When CaMg$_{2}$Pt$_{2}$ (I4/mmm) is calculated with PET-OMat-S (machine-learned potential), the cell volume per atom is 21.0 Å^3/atom.
When NbAu$_{3}$ (Pmmn) is calculated with DFT (r2SCAN), the cell volume per atom is 17.4 Å^3/atom.
We ran hybrid DFT (HSE06) on Cd$_{2}$HgS$_{2}$Te (P3m1) and found that its cell volume per atom is 28.7 Å^3/atom.
As measured, TiTe2 (P-3m1) has a volume of 26.76 Å³/atom (diffraction). When 1T-TiTe2 (P-3m1) is calculated with rVV10, the cell volume per atom is 28.0 Å^3/atom.
When Cd$_{7}$S$_{2}$Te$_{5}$ (R3m) is calculated with DFT (PBEsol), the cell volume per atom is 31.3 Å^3/atom.
We ran PET-MAD-S 1.6 (machine-learned potential) on BaCF (C2/m) (-1.2% equibiaxial strain in (001)) and found that its cell volume per atom is 21.2 Å^3/atom.
We ran vdW-DF3-opt1 on AgPN$_{2}$ (I-42d) and found that its cell volume per atom is 11.0 Å^3/atom.
When WVSi$_{2}$ (P-6m2) is calculated with PET-OMAD-S (machine-learned potential), the cell volume per atom is 13.8 Å^3/atom.
We ran hybrid DFT (HSE06) on Zr$_{2}$S (P6$_{3}$/mmc) (+1.5% axial strain in the [0001] direction) and found that its cell volume per atom is 20.3 Å^3/atom.
When Ca$_{2}$AuGa$_{3}$ (Cm) is calculated with SG4, the cell volume per atom is 20.7 Å^3/atom.
When CaTlSbBr$_{2}$Cl$_{4}$ (C2) is calculated with DFT (PBEsol), the cell volume per atom is 33.0 Å^3/atom.
We ran PET-OMat-S (machine-learned potential) on Na$_{2}$SrPbCl$_{6}$ (R3) and found that its cell volume per atom is 29.8 Å^3/atom.
When HfNiGe2 (P4/nmm) is calculated with hybrid DFT (HSE06), the cell volume per atom is 15.8 Å^3/atom.
When CrTiSi$_{3}$C$_{5}$ (P3m1) (+0.5% equibiaxial strain in (0001)) is calculated with DFT (PBEsol), the cell volume per atom is 11.1 Å^3/atom.
When TiSn$_{3}$S$_{6}$Te$_{2}$ (P3m1) (-3% axial strain in the [11-20] direction) is calculated with HSE06+D3(BJ), the cell volume per atom is 22.4 Å^3/atom.
When Hf$_{2}$PtNiGe$_{2}$ (P-4m2) is calculated with PET-OMat-S (machine-learned potential), the cell volume per atom is 18.2 Å^3/atom.
When TaWTi$_{2}$C$_{4}$ (P3m1) is calculated with DFT (r2SCAN), the cell volume per atom is 10.8 Å^3/atom.
We ran r2SCAN+D3(BJ) on SnS2 (Fd-3m) and found that its cell volume per atom is 23.1 Å^3/atom.
When unstrained BaFeO3 (R3m) is measured, the volume is 13.08 Å³/atom (293 K, diffraction). When BaFeO$_{3}$ (Pm-3m) (-2.25% equibiaxial strain in (001)) is calculated with PET-OMat-S (machine-learned potential), the cell volume per atom is 12.7 Å^3/atom.
In experiments on NiAl (Pm-3m), the volume is 11.96 Å³/atom (diffraction). We ran DFT (PBEsol) on NiAl (C2/m) and found that its cell volume per atom is 11.9 Å^3/atom.
As measured, CS14 (R-3m) at ambient pressure has a volume of 25.30 Å³/atom (diffraction). We ran rVV10 on CS14 (R-3m) (at 1.5 GPa) and found that its cell volume per atom is 23.4 Å^3/atom.
We ran hybrid DFT (HSE06) on ordered Sn$_{0.1}$Si$_{0.5}$Ge$_{0.4}$ (Imm2) and found that its cell volume per atom is 22.4 Å^3/atom.
We ran r2SCAN+D3(BJ)-ATM on Mg4ZnHgO6 (C2/m) and found that its cell volume per atom is 10.2 Å^3/atom.
We ran vdW-DF-cx on BaCa$_{2}$Ag (P4/mmm) and found that its cell volume per atom is 35.4 Å^3/atom.
We ran PET-MAD-S 1.6+D3(BJ) (machine-learned potential) on Ca$_{2}$SF$_{2}$ (I4/mmm) and found that its cell volume per atom is 16.4 Å^3/atom.
We ran DFT (LDA) on Ti3Mo3Ge2Si (P-62m) (+2% uniaxial strain along [0001]) and found that its cell volume per atom is 14.9 Å^3/atom.
When Mg2HfS3O (Cm) is calculated with hybrid DFT (HSE06), the cell volume per atom is 21.2 Å^3/atom.
When ordered Mg$_{0.5}$Zn$_{0.5}$O (P4/nmm) (+3% axial strain in the [100] direction) is calculated with PET-OMAD-S (machine-learned potential), the cell volume per atom is 9.7 Å^3/atom.
Measurements on AgNb3O8 (Ibam) find a volume of 11.16 Å³/atom (diffraction). We ran DFT (PBEsol) on AgNb$_{3}$O$_{8}$ (C2/c) and found that its cell volume per atom is 12.4 Å^3/atom.
When MgSn$_{2}$Zn$_{2}$O$_{5}$ (R3m) is calculated with DFT (r2SCAN), the cell volume per atom is 14.3 Å^3/atom.
When LaInO (P4/nmm) is calculated with MACE-MPA-0 (machine-learned potential), the cell volume per atom is 23.8 Å^3/atom.
When Hf$_{2}$CrN (P6$_{3}$/mmc) is calculated with DFT (r2SCAN) (remark: not the ground state), the cell volume per atom is 15.4 Å^3/atom.